First-principles data

Y2CoN2 (I4/mmm), double counting: following, bands: r2scan, kelvin: 600 by r2SCAN+DMFT at 600 K, paramagnetic -> paramagnet's gap by DMFT 0.0 eV, paramagnet's largest lasting local moment along one axis by DMFT 0.81 μB, largest instantaneous local moment along one axis by DMFT 1.52 μB
Hf2Ti2C3 (C2/m) by PBEsol+DMFT at 600 K with a fixed double counting, paramagnetic -> paramagnet's gap by DMFT 0.0 eV, mass enhancement by DMFT 1.09, electronic heat capacity coefficient γ by DMFT, per formula unit 6.7 mJ/(mol K²), largest instantaneous local moment along one axis by DMFT 1.52 μB, paramagnet's largest lasting local moment along one axis by DMFT 0.07 μB
CsCl-type RuSi by r2SCAN+DMFT at 600 K with a fixed double counting, paramagnetic -> paramagnet's gap by DMFT 0.0 eV, mass enhancement by DMFT 1.10, electronic heat capacity coefficient γ by DMFT, per formula unit 0.4 mJ/(mol K²), largest instantaneous local moment along one axis by DMFT 1.37 μB, paramagnet's largest lasting local moment along one axis by DMFT 0.00 μB; vs experiment: RuSi (P213): band gap = 0.26 eV (electrical transport)
Sr7Ni2Pd15 (P-3m1), double counting: fixed, bands: r2scan, kelvin: 600 by r2SCAN+DMFT at 600 K with a fixed double counting, paramagnetic -> paramagnet's gap by DMFT 0.0 eV, paramagnet's largest lasting local moment along one axis by DMFT 0.77 μB, largest instantaneous local moment along one axis by DMFT 1.03 μB
full-Heusler Co2CrGa, j: 0.55, double counting: fixed, kelvin: 600 by PBEsol+DMFT at 600 K with J = 0.55 eV and a fixed double counting, paramagnetic -> paramagnet's gap by DMFT 0.0 eV, mass enhancement by DMFT 2.30, electronic heat capacity coefficient γ by DMFT, per formula unit 70.6 mJ/(mol K²), paramagnet's largest lasting local moment along one axis by DMFT 1.70 μB, largest instantaneous local moment along one axis by DMFT 2.45 μB
HfTiMn4 (R3m), double counting: fixed, bands: pbesol, kelvin: 600 by PBEsol+DMFT at 600 K with a fixed double counting, paramagnetic -> paramagnet's gap by DMFT 0.0 eV, mass enhancement by DMFT 2.37, electronic heat capacity coefficient γ by DMFT, per formula unit 74.3 mJ/(mol K²), paramagnet's largest lasting local moment along one axis by DMFT 1.30 μB, largest instantaneous local moment along one axis by DMFT 2.44 μB
MnIrSi (Pnma) by r2SCAN+DMFT at 600 K with a fixed double counting, paramagnetic -> paramagnet's gap by DMFT 0.0 eV, largest instantaneous local moment along one axis by DMFT 3.49 μB, paramagnet's largest lasting local moment along one axis by DMFT 3.27 μB
Ti7Mn8Sn5 (P4/m) by r2SCAN+DMFT at 600 K with a fixed double counting, paramagnetic -> paramagnet's gap by DMFT 0.0 eV, instantaneous local moment by DMFT 2.89 μB
FePtSi2 (Pmc21), double counting: fixed, bands: pbesol, kelvin: 600 by PBEsol+DMFT at 600 K with a fixed double counting, paramagnetic -> paramagnet's gap by DMFT 0.0 eV, paramagnet's largest lasting local moment along one axis by DMFT 0.30 μB, largest instantaneous local moment along one axis by DMFT 1.65 μB
Cs2Ni3Te4 (Ibam), double counting: fixed, bands: pbesol, kelvin: 600 by PBEsol+DMFT at 600 K with a fixed double counting, paramagnetic -> paramagnet's gap by DMFT 0.0 eV, mass enhancement by DMFT 1.40, electronic heat capacity coefficient γ by DMFT, per formula unit 26.4 mJ/(mol K²), paramagnet's largest lasting local moment along one axis by DMFT 0.20 μB, largest instantaneous local moment along one axis by DMFT 1.03 μB
V9InSn2 (P4/mmm) by PBEsol+DMFT at 600 K with a fixed double counting, paramagnetic -> paramagnet's gap by DMFT 0.0 eV, mass enhancement by DMFT 1.38, electronic heat capacity coefficient γ by DMFT, per formula unit 40.3 mJ/(mol K²), largest instantaneous local moment along one axis by DMFT 2.01 μB, paramagnet's largest lasting local moment along one axis by DMFT 0.44 μB
TiNbVAl (F-43m), double counting: fixed, bands: r2scan, kelvin: 600 by r2SCAN+DMFT at 600 K with a fixed double counting, paramagnetic -> paramagnet's gap by DMFT 0.0 eV, mass enhancement by DMFT 1.26, electronic heat capacity coefficient γ by DMFT, per formula unit 12.6 mJ/(mol K²), paramagnet's largest lasting local moment along one axis by DMFT 0.40 μB, largest instantaneous local moment along one axis by DMFT 1.94 μB
HfTi3 (R-3m), double counting: fixed, bands: pbesol, kelvin: 600 by PBEsol+DMFT at 600 K with a fixed double counting, paramagnetic -> paramagnet's gap by DMFT 0.0 eV, mass enhancement by DMFT 1.34, electronic heat capacity coefficient γ by DMFT, per formula unit 24.8 mJ/(mol K²), paramagnet's largest lasting local moment along one axis by DMFT 0.63 μB, largest instantaneous local moment along one axis by DMFT 1.77 μB
Co2TiIn (P63/mmc) by PBEsol+DMFT at 600 K with a fixed double counting, paramagnetic -> paramagnet's gap by DMFT 0.0 eV, mass enhancement by DMFT 1.78, electronic heat capacity coefficient γ by DMFT, per formula unit 23.6 mJ/(mol K²), largest instantaneous local moment along one axis by DMFT 1.62 μB, paramagnet's largest lasting local moment along one axis by DMFT 0.45 μB
Cr2TiNb16VO14 (P4/mmm), double counting: following, bands: pbesol, kelvin: 600 by PBEsol+DMFT at 600 K, paramagnetic -> paramagnet's gap by DMFT 0.0 eV, mass enhancement by DMFT 1.44, electronic heat capacity coefficient γ by DMFT, per formula unit 77.8 mJ/(mol K²), lasting local moment by DMFT 1.13 μB, instantaneous local moment by DMFT 2.36 μB
LaNi8 (R-3m), double counting: fixed, bands: r2scan, kelvin: 600 by r2SCAN+DMFT at 600 K with a fixed double counting, paramagnetic -> paramagnet's gap by DMFT 0.0 eV, paramagnet's largest lasting local moment along one axis by DMFT 0.70 μB, largest instantaneous local moment along one axis by DMFT 1.05 μB
FePdSi (Pnma), double counting: fixed, bands: pbesol, kelvin: 600 by PBEsol+DMFT at 600 K with a fixed double counting, paramagnetic -> paramagnet's gap by DMFT 0.0 eV, mass enhancement by DMFT 3.33, electronic heat capacity coefficient γ by DMFT, per formula unit 36.3 mJ/(mol K²), paramagnet's largest lasting local moment along one axis by DMFT 1.31 μB, largest instantaneous local moment along one axis by DMFT 2.05 μB
Mn3Al2B3 (Cmcm), double counting: fixed, bands: pbesol, kelvin: 600 by PBEsol+DMFT at 600 K with a fixed double counting, paramagnetic -> paramagnet's gap by DMFT 0.0 eV, mass enhancement by DMFT 2.17, electronic heat capacity coefficient γ by DMFT, per formula unit 52.5 mJ/(mol K²), paramagnet's largest lasting local moment along one axis by DMFT 0.91 μB, largest instantaneous local moment along one axis by DMFT 2.07 μB
TiCrGe (Pnma), double counting: fixed, bands: pbesol, kelvin: 600 by PBEsol+DMFT at 600 K with a fixed double counting, paramagnetic -> paramagnet's gap by DMFT 0.0 eV, mass enhancement by DMFT 1.60, electronic heat capacity coefficient γ by DMFT, per formula unit 9.7 mJ/(mol K²), paramagnet's largest lasting local moment along one axis by DMFT 0.90 μB, largest instantaneous local moment along one axis by DMFT 2.26 μB
MnRu4 (R-3m), double counting: fixed, bands: pbesol, kelvin: 600 by PBEsol+DMFT at 600 K with a fixed double counting, paramagnetic -> paramagnet's gap by DMFT 0.0 eV, lasting local moment by DMFT 2.95 μB, instantaneous local moment by DMFT 3.31 μB
Ti5Fe2AlC5 (P4/mmm), double counting: fixed, bands: pbesol, kelvin: 600 by PBEsol+DMFT at 600 K with a fixed double counting, paramagnetic -> paramagnet's gap by DMFT 0.0 eV, mass enhancement by DMFT 3.13, electronic heat capacity coefficient γ by DMFT, per formula unit 50.3 mJ/(mol K²), paramagnet's largest lasting local moment along one axis by DMFT 1.52 μB, largest instantaneous local moment along one axis by DMFT 2.16 μB
Co3In7 (Im-3m), double counting: fixed, bands: pbesol, kelvin: 600 by PBEsol+DMFT at 600 K with a fixed double counting, paramagnetic -> paramagnet's gap by DMFT 0.0 eV, mass enhancement by DMFT 1.73, electronic heat capacity coefficient γ by DMFT, per formula unit 37.1 mJ/(mol K²), paramagnet's largest lasting local moment along one axis by DMFT 0.53 μB, largest instantaneous local moment along one axis by DMFT 1.46 μB
NbV2Ga (Fm-3m), double counting: fixed, bands: pbesol, kelvin: 600 by PBEsol+DMFT at 600 K with a fixed double counting, paramagnetic -> paramagnet's gap by DMFT 0.0 eV, mass enhancement by DMFT 1.40, electronic heat capacity coefficient γ by DMFT, per formula unit 8.5 mJ/(mol K²), paramagnet's largest lasting local moment along one axis by DMFT 0.40 μB, largest instantaneous local moment along one axis by DMFT 1.98 μB
V2Te3 (C2/m), double counting: fixed, bands: pbesol, kelvin: 600 by PBEsol+DMFT at 600 K with a fixed double counting, paramagnetic -> paramagnet's gap by DMFT 0.0 eV, paramagnet's largest lasting local moment along one axis by DMFT 2.55 μB, largest instantaneous local moment along one axis by DMFT 2.88 μB
CrB2 (P63/mmc), double counting: fixed, bands: r2scan, kelvin: 300 by r2SCAN+DMFT at 300 K with a fixed double counting, paramagnetic -> paramagnet's gap by DMFT 0.0 eV, paramagnet's largest lasting local moment along one axis by DMFT 0.49 μB, largest instantaneous local moment along one axis by DMFT 2.04 μB; vs experiment: CrB2 (P6/mmm): band gap = 0 eV (a metal, no gap)
Mn2NbSi (Fm-3m), double counting: fixed, bands: pbesol, kelvin: 600 by PBEsol+DMFT at 600 K with a fixed double counting, paramagnetic -> paramagnet's gap by DMFT 0.0 eV, mass enhancement by DMFT 1.52, electronic heat capacity coefficient γ by DMFT, per formula unit 17.6 mJ/(mol K²), paramagnet's largest lasting local moment along one axis by DMFT 0.48 μB, largest instantaneous local moment along one axis by DMFT 1.91 μB
MgNb4Fe5Sb5 (I-4), double counting: fixed, bands: r2scan, kelvin: 600 by r2SCAN+DMFT at 600 K with a fixed double counting, paramagnetic -> paramagnet's gap by DMFT 0.0 eV, paramagnet's largest lasting local moment along one axis by DMFT 0.59 μB, largest instantaneous local moment along one axis by DMFT 1.75 μB
Ti2MnIn (P4/mmm), double counting: fixed, bands: pbesol, kelvin: 600 by PBEsol+DMFT at 600 K with a fixed double counting, paramagnetic -> paramagnet's gap by DMFT 0.0 eV, mass enhancement by DMFT 1.26, electronic heat capacity coefficient γ by DMFT, per formula unit 7.1 mJ/(mol K²), lasting local moment by DMFT 0.25 μB, largest instantaneous local moment along one axis by DMFT 1.90 μB
Ti4CrGa3 (I4/mcm), u: 5.8, double counting: fixed, bands: pbesol, kelvin: 600 by PBEsol+DMFT at 600 K with U = 5.8 eV and a fixed double counting, paramagnetic -> paramagnet's gap by DMFT 0.0 eV, mass enhancement by DMFT 1.63, electronic heat capacity coefficient γ by DMFT, per formula unit 38.9 mJ/(mol K²), paramagnet's largest lasting local moment along one axis by DMFT 1.35 μB, largest instantaneous local moment along one axis by DMFT 2.59 μB
Sr3Ti2VN6 (P4/nmm), u: 5.8, j: 0.29, double counting: fixed, bands: pbesol, kelvin: 600 by PBEsol+DMFT at 600 K with U = 5.8 eV, J = 0.29 eV and a fixed double counting, paramagnetic -> paramagnet's gap by DMFT 0.0 eV, mass enhancement by DMFT 2.65, electronic heat capacity coefficient γ by DMFT, per formula unit 20.5 mJ/(mol K²), paramagnet's largest lasting local moment along one axis by DMFT 0.69 μB, largest instantaneous local moment along one axis by DMFT 1.61 μB
Mn3AlC (Pm-3m), double counting: fixed, bands: r2scan, kelvin: 600 by r2SCAN+DMFT at 600 K with a fixed double counting, paramagnetic -> paramagnet's gap by DMFT 0.0 eV, paramagnet's largest lasting local moment along one axis by DMFT 1.64 μB, largest instantaneous local moment along one axis by DMFT 2.48 μB
Mg4Hf3VN8 (R-3m), double counting: fixed, bands: r2scan, kelvin: 600 by r2SCAN+DMFT at 600 K with a fixed double counting, paramagnetic -> paramagnet's gap by DMFT 0.0 eV, paramagnet's largest lasting local moment along one axis by DMFT 0.86 μB, largest instantaneous local moment along one axis by DMFT 1.73 μB